| crystal | space group | case | functional | remark | result | measured |
|---|---|---|---|---|---|---|
| As2S2Se | - | sheet | HSE06 | - | ionization potential 6.3 eV | - |
| Ba2Sr3InGa5 | No. 187 | La replacing Sr (LaSr) (14-fold site), 1 out of 12 | PET-MAD-S 1.6 (machine-learned potential) | - | substitution energy -0.3 eV | - |
| (1 1 0)-oriented Hf8Sn surface | No. 139 | 13.4 Å thick film | HSE06 | doubtful: it includes the strain energy of another functional's geometry | surface energy 2.1 J/m² | - |
| ZrW2MoSe8 | No. 25 | - | GAM | - | density of states within about 0.4 eV of the Fermi level 0.330 states/eV per atom | - |
| La3RhIn3Sn2 | No. 157 | neutral Sn vacancy (VSn), 27-atom host supercell | PBEsol | - | density of states within about 0.4 eV of the Fermi level 0.544 states/eV per atom | - |
| Sr4MgZn3 | Pmm2 | Y substituting for Sr (next to 2 Mg and 5 Zn), 1 in 16 | MACE-MPA-0 (machine-learned potential) | - | substitution energy 0.1 eV | - |
| rhombohedral GeTe | - | Ag replacing Ge (AgGe), 1 out of 16 | LDA | - | substitution energy 0.2 eV | - |
| Hf2VS3Se3 | P1 | neutral Se vacancy (site 2 of 3), 36-atom cell, from the pure elements | rVV10 | - | formation energy 0.9 eV | - |
| RbZn4P3 | R-3m | Si substituting for P (4-fold site), 1 in 12 | r²SCAN | - | lattice constant a 4.024 Å; lattice constant c 35.47 Å; mean distance from the doped site to its 4 nearest neighbours 2.382 Å; change in volume per atom 0.750 % | - |
| Ni5Cu3In4 | No. 156 | Pb replacing In (PbIn) (next to 3 Cu, 3 In and 8 Ni), 1 out of 12 | PET-OMat-S (machine-learned potential) | - | substitution energy 1.0 eV | - |
| zinc-blende BePo | - | neutral H at an interstitial site (H_i), Be-rich limit, 32-atom supercell | rMS-RPBEl | doubtful: it includes the strain energy of another functional's geometry | formation energy 2.4 eV | - |
| cotunnite (PbCl2) | Pnma | - | mTASK | - | calculated smallest direct gap 4.951 eV | band gap = 4.86 eV (probably a direct gap, at an unstated temperature, from optical spectra, on microcrystals embedded in NaCl) |
| HfTiPt2Se8 | No. 5 | nanosheet, N = 2 layers | HSE06+D3(BJ) | doubtful: the k-points may have missed a band edge, or a crossing of bands | electron affinity 4.6 eV | - |
| TaW2Mo | No. 71 | - | r²SCAN | - | formation energy -0.1 eV per atom | - |
| Y4As3Sb | No. 65 | Ge replacing Sb (GeSb), 1 out of 4 | r²SCAN | - | substitution energy 1.1 eV | - |
| La2PdCuGe2 | No. 187 | Si replacing Ge (SiGe) (next to 3 Pd), 12.5% Si substitution | PBEsol | doubtful | density of states within about 0.4 eV of the Fermi level 0.653 states/eV per atom | - |